According to r²SCAN, rhombohedral Cu1 Pt2 Sc4 Zn1 (R-3m) has a g(E_F) of 0.55 per eV per atom. According to r²SCAN, trigonal Ba3 Cu4 P4 (P-3m1) has a V/N of 21.9 Å³/atom. At the r2SCAN+rVV10 level, SrGa2As2 (R-3m) shows a Fermi-level DOS projected onto Sr 4d orbitals (per eV per Sr atom) of 0.00, a Fermi-level DOS projected onto Ga 4s orbitals (per eV per Ga atom) of 0.001, a Fermi-level DOS projected onto Ga 4p orbitals (per eV per Ga atom) of 0.00, a Fermi-level DOS projected onto As 4s orbitals (per eV per As atom) of 0.00 and a Fermi-level DOS projected onto As 4p orbitals (per eV per As atom) of 0.002. According to r²SCAN, monoclinic Ag2 Ca2 F7 (C2/m) has an electron effective mass in a direction tilted 19 degrees from the c axis of 8.7 m0, a m_e*[010] of 20 m0 and a m_e* at 19° from the (100) plane normal of 25 m0. According to r2SCAN+rVV10, trigonal Br6 Cl3 Cs3 Sb2 (P-3m1) has an avg. Bader charge (Cs) of 0.87 e, an avg. Bader charge (Sb) of 1.49 e, an avg. Bader charge (Br) of -0.58 e and an avg. Bader charge (Cl) of -0.71 e. According to r2SCAN+U, monoclinic Li2 Ni1 O12 P4 (Cc) has an electric field gradient V_zz at Ni of 1.70 ×10²¹ V/m², an EFG asymmetry (Ni) of 0.05, an absolute value of eQV_zz/h at the nickel nucleus of 6.66 MHz and a Ni NQR frequency ν_NQR (highest line) of 3.33 MHz. According to r2SCAN+SOC, hexagonal Cl3 Cs1 Mg1 (P63/mmc) has a r2SCAN+SOC band gap of 6.24 eV. When it is measured, the band gap is 8.5 eV. At the r²SCAN level, tetragonal P1 Pb1 Pd5 (P4/mmm) shows a distance between the nearest palladium and phosphorus atoms of 2.43 Å and a distance between the nearest palladium and lead atoms of 2.81 Å.